Calculated properties

With the learned potential PET-MAD, at its own relaxed structure and not DFT's, we obtain for LaLi3K2O4 [P-1, No. 2] a mean atomic volume of the MLFF-optimized structure of 14.71 Å³ per atom, a MLFF-predicted E_form after MLFF relaxation of -2.175 eV atom⁻¹ and an energy relative to competing phases from a machine-learning potential at its own optimized geometries of 60 meV atom⁻¹.
Calculations on Re2ZrBC [Cmcm, No. 63] with the learned potential PET-MAD, at its own relaxed structure and not DFT's yield a mean atomic volume of the MLFF-optimized structure of 12.53 Å³ per atom, a MLFF-predicted E_form after MLFF relaxation of -0.491 eV atom⁻¹ and an energy relative to competing phases from a machine-learning potential at its own optimized geometries of 81 meV atom⁻¹.
With the learned potential PET-MAD, at its own relaxed structure and not DFT's, we obtain for La2BaC6 [Fmmm, No. 69] a mean atomic volume of the MLFF-optimized structure of 18.66 Å³ per atom, a MLFF-predicted E_form after MLFF relaxation of -0.195 eV atom⁻¹ and an energy relative to competing phases from a machine-learning potential at its own optimized geometries of 64 meV atom⁻¹.
With the learned potential PET-MAD, at its own relaxed structure and not DFT's, we obtain for ordered K0.5Li1.5O [P31m, No. 157] a mean atomic volume of the MLFF-optimized structure of 11.51 Å³ per atom, a MLFF-predicted E_form after MLFF relaxation of -1.750 eV atom⁻¹ and an energy relative to competing phases from a machine-learning potential at its own optimized geometries of 43 meV atom⁻¹.
With the learned potential PET-OMat, at its own relaxed structure and not DFT's, we obtain for PrBiO3 [P3m1] a mean atomic volume of the MLFF-optimized structure of 16.16 Å³ per atom, a MLFF-predicted E_form after MLFF relaxation of -2.232 eV atom⁻¹ and an energy relative to competing phases from a machine-learning potential at its own optimized geometries of 30 meV atom⁻¹.
As measured, CuHf2Sb3 (P-4m2) has a volume of 22.03 Å³/atom (diffraction). With the learned potential PET-MAD, at its own relaxed structure and not DFT's, we obtain for CuHf2Sb3 [P-4m2, No. 115] a mean atomic volume of the MLFF-optimized structure of 21.83 Å³ per atom, a MLFF-predicted E_form after MLFF relaxation of -0.384 eV atom⁻¹ and an energy relative to competing phases from a machine-learning potential at its own optimized geometries of 59 meV atom⁻¹.